Calculated properties

## Bi2SF4 (R3m, #160)
DFT-HSE06 results
calculated band gap: 3.26 eV

## Mg2HgTe3 (Cc)
an independent-particle absorption spectrum (r²SCAN+rVV10, shifted to HSE06's gap) results
calculated height of the onset of absorption above the band gap: 0.03 eV
birefringence at 589 nm: 0.102
refractive index at 589 nm: 3.02

## Y2AuC2 (I4/mmm)
DFT-r2SCAN results
energy of formation: -0.35 eV per atom

## Mg2ZnAs2 (I4_1/acd, #142), (110) facet
DFT-r2SCAN results
surface energy: 0.55 J/m²

## Ca3As2O6 (R-3, #148)
DFT-r2SCAN results
calculated band gap: 3.90 eV

## NH4PbF3 (R3c, #161)
HSE06 with spin-orbit coupling results
share of Rashba's pattern in the valence edge's spins in HSE06: 100 %

## Mg2AlSbN4 (Pmn2_1, #31), (110) facet
DFT-r2SCAN results
surface energy: 1.59 J/m²

## Cu4Ti11S24 (P-1), no spin
DFT-HSE06 results
energy of formation: -1.26 eV per atom

## LaHg2 (P6/mmm, #191)
DFT-r2SCAN results
volume: 26.5 Å³ per atom
measured: volume = 25.83 Å³/atom (diffraction)

## ordered SiTe0.5Se1.5 (C2, #5), (11-2) facet
r²SCAN+rVV10 results
surface energy: 0.61 J/m²

## KVCl6 (R-3, #148)
DFT-HSE06 results
calculated least direct gap: 1.94 eV

## TmAgGeTe3 (P3m1)
DFT-HSE06 results
remark: 4f levels left out
calculated band gap: 1.09 eV

## VCoB3 (Cmcm, #63)
DFT-r2SCAN results
root-mean-square Fermi velocity: 3.39 10⁵ m/s
plasma frequency along a: 3.93 eV
plasma frequency along b: 2.70 eV
plasma frequency along c: 4.11 eV

## Mn2Fe3Ge3 (Cmcm, #63)
DFT-r2SCAN results
remark: the magnetic order is undecided
largest atomic moment: 2.89 μB
magnetisation: 1.44 T
size of the spin polarisation at Fermi level: 38 %
lead of parallel spins over the best other order: 0.0 meV per magnetic atom

## ZrNbC2 (P4/nmm, #129)
DFT-PBEsol results
resistivity at 300 K: 32.5 μΩ cm
measured: Zr0.5Nb0.5C (alloy, Fm-3m): resistivity = 68 μΩ cm (before irradiation)

## InZr2Se4 (P2/m, #10)
r²SCAN+rVV10 results
bulk modulus: 35 GPa

## RuTe2 (P-31m, #162)
DFT-r2SCAN results
density: 8.39 g/cm³
energy above competing phases: 118 meV/atom
cohesive energy: 3.89 eV/atom
measured: RuTe2 (pyrite, Pa-3): density = 9.066 g/cm³

## γ-Bi2MoO6
r²SCAN, an upper bound results
depth of the polar well: 56.4 meV per atom
barrier to reversing the polarisation: 56.4 meV per atom

## HgGa2O4 (Fd-3m, #227)
DFT-r2SCAN results
density: 8.17 g/cm³
energy above competing phases: 48 meV/atom
cohesive energy: 4.06 eV/atom

## BiRhSe (Pbca), (001) surface
r²SCAN+rVV10 results
ionization potential: 5.27 eV

## KSc(CN2)2 (Pbcn)
DFT-r2SCAN results
energy of formation: -0.85 eV per atom

## AcZrNbO6 (Pna2_1, #33)
PBE0 results
static permittivity: 39.2

## Cs4Pb3Sn (P-43n, #218)
DFT-HSE06 results
calculated least direct gap: 1.24 eV

## Al2O(TeO3)2 (P-3m1, #164)
DFT-r2SCAN results
net moment: 0.00 μB per atom

## Mo3Re2Tc3 (R32, #155)
DFT-r2SCAN results
bulk modulus: 316 GPa

## Al2HfS4 (P3m1, #156)
r²SCAN+rVV10 results
calculated band gap: 0.93 eV

## Zn3TeS2 (Cc, #9)
AMSET without the carriers' screening of phonons (r²SCAN's bands fitted to HSE06's, with spin-orbit coupling) results
mobility of holes at 900 K by AMSET: 5 cm²/(V s)
peak power factor with holes at 900 K by AMSET: 7.3 μW/(cm K²)
Seebeck coefficient with 10¹⁹ holes per cm³ at 900 K by AMSET: 466 μV/K
peak figure of merit with holes at 900 K for an assumed lattice: 0.48
mobility of holes at 900 K by AMSET along the second-best axis: 3 cm²/(V s)
rate at which polar phonons scatter holes in the pure crystal at 900 K: 296.7 per ps

## InGa2N3 (Imm2, #44), temperature: 300
r²SCAN+rVV10 results
lattice thermal conductivity in its best direction at 300 K by the Boltzmann equation in r2SCAN: 103.56 W/(m K)
mean lattice thermal conductivity with one isotope of each element at 300 K by the Boltzmann equation in r2SCAN: 92.60 W/(m K)
share of the heat-carrying phonons' scattering that is by four-phonon collisions at 300 K by the Boltzmann equation in r2SCAN: 4.3 %
free path beyond which half of the heat is carried at 300 K by the Boltzmann equation in r2SCAN: 225.6 nm
lattice thermal conductivity along a at 300 K by the Boltzmann equation in r2SCAN: 103.56 W/(m K)
lattice thermal conductivity along b at 300 K by the Boltzmann equation in r2SCAN: 72.99 W/(m K)

## Ge3Se4 (R-3m, #166), (0001) facet
r²SCAN+rVV10 results
work function: 5.24 eV

## In2Te3Se2 (C2/m, #12)
r²SCAN+rVV10 results
energy of formation: -0.40 eV per atom

## BiSiTe3 (R-3, #148), temperature: 900, bands: hse06, carriers: holes, doping: 19
r²SCAN's bands fitted to HSE06's (with spin-orbit coupling) results
band gap of the bands used, in HSE06 with spin-orbit coupling: 0.39 eV

## Cu6Zn6Al (Fmm2, #42), (110) facet
DFT-r2SCAN results
work function: 4.42 eV